{"compound": "monoclinic Ge3C", "space_group": "C2/m", "system": "-1% biaxial strain in the (010) plane", "method": "r²SCAN", "volume [Å3/atom]": 16.6}
{"compound": "GaAlNP", "space_group": "P3m1", "system": "-1% biaxial strain in the (10-10) plane", "method": "PBEsol", "volume [Å3/atom]": 15.3}
{"compound": "ScBi2InO6", "space_group": "R-3", "method": "PBEsol", "D_calc [g/cm³]": 7.834, "nearest-neighbor distance averaged over all atoms [Å]": 2.171, "a [Å]": 5.785, "lattice constant c [Å]": 14.78, "mean In-site bond distance (CN = 6) [Å]": 2.174}
{"compound": "tetragonal scandium orthotantalate", "space_group": "P-4m2", "method": "PBE", "remark": "doubtful", "m_e* [m_e]": 0.68}
{"compound": "monoclinic YSc6InN8", "space_group": "C2/m", "system": "+3% biaxial strain in the (001) plane, other dimensions held", "method": "PET-OMAD-S (machine-learned potential)", "strain energy [meV/atom]": 28.48, "⟨σ_∥⟩ (tension positive) [GPa]": 12.04}
{"compound": "hexagonal tantalum monophosphide", "space_group": "P-6m2", "method": "PET-OMAD-S (machine-learned potential)", "lowest zone-centre optic mode frequency (negative when imaginary) [cm^-1]": 364.2}
{"compound": "trigonal VPtSSe3", "space_group": "P3m1", "system": "+3% shear strain between [1-100] and [0001]", "method": "PBE+D3(BJ)", "nearest-neighbor distance averaged over all atoms [Å]": 2.468, "shortest Se–neighbor distance in the first coordination shell [Å]": 2.486, "distance from Se to its farthest first-shell neighbor [Å]": 2.559}
{"compound": "orthorhombic La2AuAs3Si3", "space_group": "Amm2", "system": "at 1 GPa", "method": "MACE-MPA-0 (machine-learned potential)", "volume [Å3/atom]": 21.8}
{"compound": "monoclinic ordered Ge2.5Si0.5N4", "space_group": "Pm", "system": "+1% biaxial strain in the (100) plane", "method": "PBEsol", "m_e* [m_e]": 0.28}
{"compound": "B2 MgAg", "space_group": "Pm-3m", "method": "r²SCAN", "bulk modulus K [GPa]": 71, "experimental value": "bulk modulus 66.2 GPa (beta', single crystal, 250 K, from single-crystal elastic constants)"}
{"compound": "Sn3Ge5", "space_group": "Pm", "method": "MS2", "average DOS within approximately ±0.2 eV of the Fermi level [states/eV per atom]": 0.097}
{"compound": "monoclinic Cu2TlSe2O10", "space_group": "C2/m", "method": "PBEsol", "volume [Å3/atom]": 14.9}
{"compound": "orthorhombic Fe3Ni3O8", "space_group": "Imm2", "system": "-0.8% uniaxial strain along [001]", "method": "PBEsol", "remark": "doubtful", "net magnetization [Bohr magnetons per atom]": 0.43}
{"compound": "trigonal CdHgZnTe3", "space_group": "P3m1", "method": "HSE06", "calculated band-gap energy [eV]": 0.50}
{"compound": "tetragonal FeCo2", "space_group": "I4/mmm", "method": "EAM (force field)", "lowest zone-centre optic mode frequency (negative when imaginary) [cm^-1]": 177.5}
{"compound": "tetragonal GeSc2S2Te2", "space_group": "I-4m2", "method": "PET-OMat-S (machine-learned potential)", "remark": "without LO-TO splitting", "highest optical phonon frequency at Γ [cm^-1]": 260}
{"compound": "WC-type TaC", "space_group": "P-6m2", "system": "at 3 GPa", "method": "SevenNet-0 (machine-learned potential)", "Hill-averaged shear modulus G_H [GPa]": 112.1, "aggregate Young's modulus Y (VRH) [GPa]": 298.2, "enthalpy referenced to the rock salt (B1) polymorph [meV/atom]": 390.9, "experimental value": "TaC (B1, Fm-3m) at ambient pressure: shear modulus 220 GPa (300 K); TaC (Fm-3m) at ambient pressure: Young's modulus 560 GPa"}
{"compound": "rutile TiO2", "space_group": "P42/mnm", "system": "-1.5% biaxial strain in the (001) plane", "method": "PBE", "lowest zone-centre optic mode frequency (negative when imaginary) [cm^-1]": -79.95}
{"compound": "rhombohedral sodium bismuth disulfide", "space_group": "R-3m", "method": "HSE06@PBE", "calculated band-gap energy [eV]": 2.09, "experimental value": "NaBiS2 (alloy, Fm-3m): band gap 1.4 eV (nanostructure, optical absorption)"}
{"compound": "tetragonal Au3In3N2Sb2", "space_group": "P4mm", "system": "at 1 GPa", "method": "PBEsol", "volume [Å3/atom]": 19.8}
{"compound": "hexagonal ThGa2", "space_group": "P6/mmm", "system": "+1.5% biaxial strain in the (0001) plane, other dimensions held", "method": "r²SCAN", "average DOS within approximately ±0.2 eV of the Fermi level [states/eV per atom]": 0.241, "average v_F [10⁵ m/s]": 4.660, "strain energy [meV/atom]": 7.469, "⟨σ_∥⟩ (tension positive) [GPa]": 3.499}
{"compound": "orthorhombic sodium lanthanum titanate", "space_group": "Pmm2", "system": "at 5 GPa", "method": "PBE", "remark": "doubtful", "m_h* (harmonic average over directions) [m_e]": 1.169}
{"compound": "monoclinic HfPtSe4", "space_group": "P2/m", "system": "+3% biaxial strain in the (100) plane, other dimensions held", "method": "PBE+D3(BJ)", "strain energy [meV/atom]": 15.52, "⟨σ_∥⟩ (tension positive) [GPa]": 3.665}
{"compound": "rhombohedral HgZnC2O6", "space_group": "R-3", "method": "revPBE", "m_e* [m_e]": 0.76}
{"compound": "orthorhombic barium metastannate", "space_group": "Cmmm", "system": "on the lattice of PbSnO3", "method": "PBE", "remark": "without LO-TO splitting", "highest optical phonon frequency at Γ [cm^-1]": 619, "experimental value": "BaSnO3 (cubic perovskite, Pm-3m): highest zone-centre phonon 723 cm⁻¹ (single crystal, LO3 mode, flux-grown, far-IR spectroscopy)"}
{"compound": "orthorhombic HfSnO4", "space_group": "Cmmm", "system": "+2.4% biaxial strain in the (001) plane", "method": "PBEsol", "calculated band-gap energy [eV]": 2.09}
{"compound": "tetragonal TaPdGe", "space_group": "P4/nmm", "method": "PET-OMAD-S (machine-learned potential)", "E_form [eV/atom]": -0.29}
{"compound": "rhombohedral Mg5Zn2O7", "space_group": "R-3m", "system": "-0.75% uniaxial strain along [11-20]", "method": "PBEsol", "m_e* [m_e]": 0.33}
{"compound": "2H-AgInO2", "space_group": "P63/mmc", "system": "-2% biaxial strain in the (0001) plane", "method": "PBE", "remark": "without LO-TO splitting", "highest optical phonon frequency at Γ [cm^-1]": 613, "experimental value": "unstrained AgInO2 (3-layer polytype, R-3m): highest zone-centre phonon 614 cm⁻¹ (powder, Raman)"}
{"compound": "trigonal carbon dioxide", "space_group": "P3121", "system": "at 4 GPa", "method": "LDA", "calculated band-gap energy [eV]": 6.14}
{"compound": "rhombohedral lead silicofluoride", "space_group": "R-3", "system": "-1% biaxial strain in the (10-10) plane", "method": "SevenNet-0 (machine-learned potential)", "strain energy [meV/atom]": 0.366, "⟨σ_∥⟩ (tension positive) [GPa]": -0.372}
{"compound": "orthorhombic Zn2CdO3", "space_group": "Cmc21", "system": "+1% biaxial strain in the (001) plane", "method": "PBE", "a [Å]": 10.34, "unit-cell parameter b [Å]": 5.961, "lattice constant c [Å]": 5.363, "D_calc [g/cm³]": 5.852, "nearest-neighbor distance averaged over all atoms [Å]": 2.041, "shortest O–neighbor distance in the first coordination shell [Å]": 2.002}